Computed values

- MnCuSSe, sheet: HSE06 hybrid DFT (remark: not the ground state) calculated band gap 0.00 eV
- TiNbSi2 (Cmmm), under biaxial strain of +1.2% in the (001) plane: GGA-PBE density of states within about 0.2 eV of the Fermi level 0.518 states/eV per atom, energy relative to the unstrained cell 2.627 meV/atom, mean in-plane stress, positive in tension 2.246 GPa
- Cs2PdF6 (Fm-3m): PET-OMAD-S (machine-learned potential) lowest optical phonon at the zone centre (negative if imaginary) 59.66 cm⁻¹
- σ-Ni2P2O7: PBE+U formation energy -2.24 eV/atom
- YScAlN3 (Cm), +3% uniaxial strain along [010]: HSE06 hybrid DFT calculated band gap 1.40 eV
- PtS (P42/mmc), +1.5% biaxial strain in the (001) plane: GGA-PBE lowest optical phonon at the zone centre (negative if imaginary) 103.2 cm⁻¹
- TaNbO5 (I4mm): MACE-MPA-0+D3(BJ) (machine-learned potential) volume 19.2 Å³/atom
- ordered Hf0.5Zr0.5N (P-6m2), -0.5% [1-100] uniaxial strain: GGA-PBE (remark: doubtful) mean Fermi velocity 4.616 10⁵ m/s
- CoPt3Ni2Cu6 (Pmm2): GGA-PBE (remark: doubtful: it includes the strain energy of another functional's geometry) formation energy -0.02 eV/atom
- calcite-type VBO3, opposite spins on successive (0001) layers: optB86b-vdW magnetic moment 0.00 μB/atom [measured: VBO3 (R-3c): net moment = 0.362 μB/atom (from static magnetisation)]
- Fe3CoNi8 (P2/m), under biaxial strain of +3% in the (010) plane: GGA-PBE density of states within about 0.4 eV of the Fermi level 0.813 states/eV per atom, spin polarisation near the Fermi level -53.79 %, largest spin moment on one atom 2.818 μB
- beta-quartz GeO2: CHGNet 0.3.0 (machine-learned potential) volume 16.8 Å³/atom [measured: GeO2 (P42/mnm): volume = 9.26 Å³/atom (diffraction)]